Calculated properties

compound; space group; system; method; remark; result; measured
PbSnO3; Amm2; -; PBE; doubtful; calculated band gap 0.85 eV; PbSnO3 (Fd-3m): band gap = 2.8 eV (powder, UV-vis diffuse reflectance)
NbO; Pm-3m; -; LDA; -; density of states within about 0.2 eV of the Fermi level 0.380 states/eV per atom; -
Ni2Ga; P6_3/mmc; -; MS2; doubtful; density of states within about 0.2 eV of the Fermi level 0.516 states/eV per atom; -
RuFeSi4; R-3m; -; PBE; -; volume 14.2 Å³ per atom; -
Cu2Cd3P10; R3m; -0.5% uniaxial strain along [1-100]; PBEsol; -; volume 18.8 Å³ per atom; -
P2Se3; R-3m; -; PBE+D3(BJ); -; "shear modulus (Hill average) 33.43 GPa; Young's modulus (Hill average) 81.27 GPa; elastic constant C11 140.9 GPa; elastic constant C12 29.88 GPa; elastic constant C13 23.44 GPa; elastic constant C33 48.75 GPa"; -
YFe3Ni4O12; Im-3; -; r²SCAN; -; net moment 0.25 μB per atom; -
Ag3Cu3Sn2; Pmm2; +1.5% shear strain between [010] and [100]; PBE; -; "density of states within about 0.2 eV of the Fermi level 0.282 states/eV per atom; energy relative to the unstrained cell 0.494 meV/atom; shear stress 0.592 GPa"; -
Cd2ZnS3; P3m1; -; PBE; -; "elastic constant C33 105.4 GPa; elastic constant C44 17.97 GPa; Poisson's ratio (Hill average) 0.340; longitudinal speed of sound in a polycrystal 4.371 km/s; transverse speed of sound in a polycrystal 2.152 km/s; elastic Debye temperature 249.7 K"; -
Al3P2As; C222; +2.4% biaxial strain in the (001) plane, other dimensions held; HSE06@PBE; -; calculated band gap 2.10 eV; -
Mn2ZrTiO6; R3; -; SevenNet-0 (machine-learned potential); -; volume 12.0 Å³ per atom; -
TaCo2Al; P4/mmm; spins ferromagnetic; PBE; doubtful: it includes the strain energy of another functional's geometry; energy of formation -0.33 eV per atom; -
ordered Sn0.5Si0.5O2; Cmmm; -; SevenNet-l3i5+D3(BJ) (machine-learned potential); -; energy of formation -2.12 eV per atom; -
C; -; 2D form, +0.5% biaxial strain in its plane; HSE06; doubtful; work function 4.31 eV; -
ordered Hf0.5Zr0.5Si2; Pmma; +0.5% biaxial strain in the (010) plane; PBE; -; "density of states within about 0.4 eV of the Fermi level 0.254 states/eV per atom; energy relative to the unstrained cell 0.613 meV/atom; mean in-plane stress, positive in tension 1.198 GPa"; -
IrMo2Al; P4/mmm; -; PET-OMat-S (machine-learned potential); -; energy of formation -0.22 eV per atom; -
tetragonal perovskite SrHfO3; -; +0.75% uniaxial strain along [100]; PBE; -; static permittivity 41.4; unstrained SrHfO3 (Pnma): static permittivity = 28 (single crystal)
SnCuPF; P4/mmm; -; PBE; -; "lattice constant a 3.975 Å; lattice constant c 4.525 Å; density 5.395 g/cm³; mean distance to the nearest neighbour 2.262 Å"; -
AuCr2MnO4; C2/m; -; MACE-MPA-0 (machine-learned potential); -; bulk modulus 125 GPa; -
ordered AlAs0.125P0.375Sb0.5; R3m; -; PBE0@PBE; -; calculated band gap 1.72 eV; -
IrPtNi6Si8; Pm; +1.2% biaxial strain in the (001) plane; GFN1-xTB (tight binding); doubtful: it relaxed to a cell whose proportions differ from the given one's by over 8%; volume 14.5 Å³ per atom; -
ordered Ba0.5Ca0.5Mg2As2; P2/m; -; HSE06; -; calculated band gap 1.75 eV; -
InGa2P3; Cm; +2.25% uniaxial strain along [100], other dimensions held; PBE; -; hole mass (harmonic mean over directions) 0.229 m_e; -
TiMoS3Se; P3m1; on the lattice of WMoS3Se; PBE; -; density of states within about 0.2 eV of the Fermi level 0.248 states/eV per atom; -
Mn6ZnGeC2; P4/mmm; -; PBEsol; -; "density of states within about 0.2 eV of the Fermi level 0.778 states/eV per atom; spin polarisation near the Fermi level -42.61 %; shear modulus (Hill average) 104.3 GPa; Young's modulus (Hill average) 267.4 GPa; elastic constant C11 456.7 GPa; elastic constant C12 127.8 GPa"; -
ordered W0.5Mo0.5S2; -; 2D form; PBEsol; -; lowest optical phonon at the zone centre (negative if imaginary) 144.6 cm⁻¹; -
Zr3Mn8Si; P3m1; -; PBEsol; -; volume 13.1 Å³ per atom; -
AuScF4; Cmmm; -; PET-MAD-S 1.6+D3(BJ) (machine-learned potential); -; volume 15.8 Å³ per atom; -
La2Y2Si3; P-6m2; at 1.5 GPa; r²SCAN; -; "lattice constant a 4.739 Å; lattice constant c 11.09 Å; density 4.157 g/cm³; mean distance to the nearest neighbour 2.765 Å; shortest distance from Y to its first shell of neighbours 2.736 Å; longest distance from Y to its first shell of neighbours 2.999 Å"; -
IrRhCo8; P3m1; -1.5% biaxial strain in the (0001) plane; PBE; -; "density of states within about 0.2 eV of the Fermi level 1.060 states/eV per atom; spin polarisation near the Fermi level -34.10 %; largest spin moment on one atom 1.762 μB; energy relative to the unstrained cell 8.849 meV/atom; mean in-plane stress, positive in tension -8.010 GPa"; -
WAs2O7; P2_1/c; -; PBEsol; -; hole mass (harmonic mean over directions) 1.998 m_e; -
ordered In0.25Ga0.75N; P3m1; -; GFN1-xTB (tight binding); -; lowest optical phonon at the zone centre (negative if imaginary) 58.27 cm⁻¹; -